Simulation summary

According to WC, anatase-type zirconia has a calculated smallest direct gap of 4.030 eV. When ZrO2 (monoclinic, P21/c) is measured, the smallest direct gap is 5.3 eV (electron energy loss spectroscopy).
At the PET-OMAD-S (machine-learned potential) level, Ta$_{2}$Nb$_{3}$P$_{5}$ in R$\bar{3}$m shows a lowest optical phonon at the zone centre (negative if imaginary) of -48.96 cm⁻¹.
At the PBEsol level, Ta2W3C2N3 in P3m1 shows a lattice constant a of 2.908 Å, a lattice constant c of 14.22 Å, a density of 15.62 g/cm³, a mean distance to the nearest neighbour of 2.187 Å, a shortest distance from N to its first shell of neighbours of 2.174 Å and a longest distance from N to its first shell of neighbours of 2.247 Å.
According to GW (G0W0 from PBE), cubic barium titanate in Pm$\bar{3}$m ((110) biaxial strain, ε = -1.5%) has a calculated band gap of 3.00 eV. Measurements on unstrained BaTiO3 (Pm-3m) find a band gap of 3.41 eV (thermal gap from high-temperature equilibrium conductivity (above 600 C), conductivity minimum vs PO2).